First-principles data

Q: What does GGA-PBE give for Mg2BeZnTe4 (R3m, No. 160)?
A: The V/N is 30.2 Å^3/atom.

In the lab, unstrained Si3N4 (P63/m) shows a volume of 10.39 Å³/atom (200 K, diffraction).
Task: estimate the GGA-PBE result for willemite-II silicon nitride (I-43d, No. 220) (+2.4% [001] uniaxial strain).
Answer: V/N 9.8 Å^3/atom